phonons alone in r2SCAN, at 300 K gives BaPd₅ (P6/mmm) a r2SCAN electron mean free path at 300 K of 5.0 nm. DFT (r2SCAN) gives CoTaO₄ (P2/c) a low-frequency dielectric constant of 21.8. PBEsol, at 300 K with vibrations predicts that M'-fergusonite ErTaO₄ has an atomic volume at 300 K with phonon contributions (PBEsol) of 11.96 Å³/atom. In experiments on it, the volume is 12.17 Å³/atom (diffraction). DFT (r2SCAN) gives Y2(SO4)3 (Pbcn) a magnetization M of 0.00 μB/atom.